Computed values

Compound	Symmetry	Theory	Remark	Magnetic moment [μB/atom]	observed
Sc6SiSe5	C2/m, monoclinic	r2SCAN	-	0.00	-
LuPt2Cu3	R3m, rhombohedral	r2SCAN+rVV10	-	0.00	-
BaAg2Bi2	P4/nmm, tetragonal	r2SCAN	-	0.00	-
Tl2CeAg2Te4	C2/m, monoclinic	r2SCAN+rVV10	-	0.00	-
MgHg2CdTe4	I-4, tetragonal	r2SCAN+rVV10	-	0.00	-
GeSiSe3	P21/c	rev-vdW-DF2	-	0.00	-
Sr3LaZnRuO8	Amm2, orthorhombic	r2SCAN+rVV10	the magnetic order is undecided	0.00	-
BaGaBi2	Cccm, orthorhombic	r2SCAN+rVV10	-	0.00	-
Rh2Sn3	P6_3/mmc, hexagonal	r2SCAN	-	0.00	-
CaBiO2Cl	P2_1/m, monoclinic	r2SCAN+rVV10	-	0.00	-
VAl8	I4/mmm, tetragonal	r2SCAN	-	0.00	-
FeCo5Ga2	I4/mmm, tetragonal	r2SCAN	-	1.36	-
Ni2Ga3	P-3m1	r2SCAN	-	0.00	-
Cu15Mg8MnO32	C2/m, monoclinic	r2SCAN+U	the magnetic order is undecided	0.07	-
MoTe6O6F30	P-1, triclinic	r2SCAN+rVV10	-	0.00	-
copper vanadium telluride	P-43m, cubic	r2SCANh	-	0.00	-
Ba3SrNb2O9	P6_3/mmc, hexagonal	r2SCAN	-	0.00	-
Pb4SnS5	I4/mmm, tetragonal	r2SCAN+rVV10	-	0.00	-
tetrataenite (FeNi)	-	r2SCAN	-	1.76	Fe0.5Ni0.5 (alloy, Fm-3m): saturation moment per atom 1.69 μB (experimental value quoted from Swartzendruber et al.)
magnesia	Fm-3m, cubic	PBE0	-	0.00	-
Ti4WC5	R-3m, rhombohedral	r2SCAN	-	0.00	-
Cd8Si8Sb15Te	C2, monoclinic	HSEsol	the magnetic order is undecided	0.03	-
ZrTeS	P3m1, trigonal	r2SCAN+rVV10	-	0.00	-
Sc4V23GaGe24	C2	r2SCAN	-	0.01	-
Ti7Sn4	C2/m, monoclinic	r2SCAN+rVV10	the magnetic order is undecided	0.10	-
Cu2Mg11O13	C2/m	r2SCAN	-	0.00	-
TaMo4	I4/m, tetragonal	r2SCAN	-	0.00	-
YZrGa3	Cmmm, orthorhombic	r2SCAN	-	0.00	-
Ho5Si3C	P6_3/mcm, hexagonal	r2SCAN	4f moments left out	0.00	-
NaTbSe2	R-3m	r2SCAN	4f moments left out	0.00	-
Cu4Al7SbO16	P2/m	PBE0	the magnetic order is undecided	0.07	-
In7GaAs8	F-43m, cubic	HSE06+D3	-	0.00	-